Simulation summary

DFT (r2SCAN) predicts that a neutral vacancy on the In sublattice (VIn) (site 1 of 3) in As₂Ga₃In₃Sb₄ [P3m1] (36-atom supercell) has a theoretical energy gap between occupied and unoccupied states of 0.000 eV.

v2-sregTM gives a hexagonal OZr(101̄0) slab (thickness t = 16.7 Å) a near-Fermi-level density of states (DOS, window half-width ≈ 0.2 eV) of 0.365 states/eV per atom.

r²SCAN+rVV10 gives a neutral vacancy on the Tl sublattice (VTl) in Cl₆LiSbTl₂ [C2/m] (30-atom supercell) a net magnetic moment of the simulation cell (spin only) of 1 Bohr magnetons and a maximum spin magnetic moment on a single atom of 0.212 Bohr magnetons.

hybrid DFT (HSE06) gives Pb₂SeTe [P4/nmm] a theoretical direct band gap of 0.811 eV. Measurements on PbSe0.5Te0.5 (alloy, Fm-3m) find a band gap of 0.3 eV (300 K, optical gap).

HSE12 predicts that a neutral Sr vacancy (site 2 of 2) in SrCu [Pnma] (32-atom cell) has a near-Fermi-level density of states (DOS, window half-width ≈ 0.4 eV) of 0.451 states/eV per atom.

DFT (LDA) gives a Ge-on-Al substitution (GeAl) (next to 1 As and 3 P) in AlAs₂In₂P [P3m1] (1 out of 8) (remark: doubtful: the moment doesn't fit the electron count, so bands are partly filled on this k-mesh) a net magnetic moment of the simulation cell (spin only) of 0.595 Bohr magnetons and a maximum spin magnetic moment on a single atom of 0.128 Bohr magnetons.

hybrid DFT (HSE06) predicts that K₂PdSe₂ [Cmc2₁] has a mean atomic volume of 28.2 Å^3/atom.

optPBE-vdW predicts that Mg₃P₂S₉Te₁₀Zn₁₈ [Cm] (well-separated dopants) (remark: doubtful: it includes the strain energy of another functional's geometry) has a pair binding energy (negative = bound) of 0.009 eV.

HISS gives a neutral vacancy on the In sublattice (VIn) (next to 1 In, 2 S and 1 Se) in a sheet of In₂SSe (32-atom supercell) (remark: doubtful) an E_vac − E_VBM of 6.63 eV.

hybrid DFT (HSE06) predicts that Ti3In [Pm-3m] (remark: doubtful) has a Fermi velocity averaged over the Fermi surface of 2.780 10⁵ m/s.

hybrid DFT (HSE06) predicts that the (110) surface of IrCoGa2 [P4/mmm] (4.2 Å film) (remark: doubtful: it includes the strain energy of another functional's geometry) has an E_surf of 1.27 J/m2.

DFT-PBEsol gives a Ca₂Cu₄GeSi(101̄0) slab [P3̄m1] (thickness t = 10.6 Å) an E_surf of 1.45 J/m2.